Simulation summary

According to r²SCAN+SOC, the (010) surface of NbPtGe [P21/m] (3.9 Å film) has a theoretical band gap of 0.00 eV. Experimentally, bulk NbPtGe (Pnma) has a band gap of 0 eV (metallic, no gap).